At the r2SCAN+D4 level, GaSbO3 [R-3] shows a calculated electronic band gap of 3.38 eV. According to hybrid DFT (HSE06), BaSeS [P2_13] has a calculated electronic band gap of 2.99 eV. According to hybrid DFT (HSE06), Rb2CuInI6 [P2_1/c] has a calculated electronic band gap of 1.10 eV. At the hybrid DFT (HSE06) level, wurtsalt ZnZrN2 shows a calculated electronic band gap of 3.25 eV. At the DFT (PBE) level, YbPt [P6_3/mmc] shows a calculated electronic band gap of 0.00 eV. At the an optimally tuned hybrid with spin-orbit coupling level, MgZn3Se4 [P-43m] shows a calculated electronic band gap of 3.18 eV. At the DD-r2SCANH with spin-orbit coupling level, Cu5ScS4 [P-42m] shows a calculated electronic band gap of 1.86 eV. According to hybrid DFT (HSE06), Rb3AuS [P6_3/mmc] has a calculated electronic band gap of 2.62 eV. According to hybrid DFT (HSE06), SnGeS2 [P63mc] has a calculated electronic band gap of 0.78 eV. At the r2SCANh level, PbLaO2Cl [I4mm] shows a calculated electronic band gap of 4.14 eV. At the DFT (r2SCAN) level, CaZrO3 [R3c] shows a calculated electronic band gap of 4.98 eV. According to hybrid DFT (HSE06), ZnNiPt2O6 [Cmmm] has a calculated electronic band gap of 2.51 eV. Experimentally, CrSBr (Pmmn) has an optical gap of 1.37 eV (20 K, exciton resonance from polarised reflectance). According to r2SCAN+rVV10, CrSBr [Pmmn] has a calculated electronic band gap of 0.90 eV. According to hybrid DFT (HSE06), Sn2ClF7 [P-4m2] has a calculated electronic band gap of 3.73 eV. At the hybrid DFT (HSE06) level, ZnThSnBr8 [I-4] shows a calculated electronic band gap of 3.92 eV. At the hybrid DFT (HSE06) level, Ra2AcTaO6 [Fm-3m] shows a calculated electronic band gap of 5.01 eV.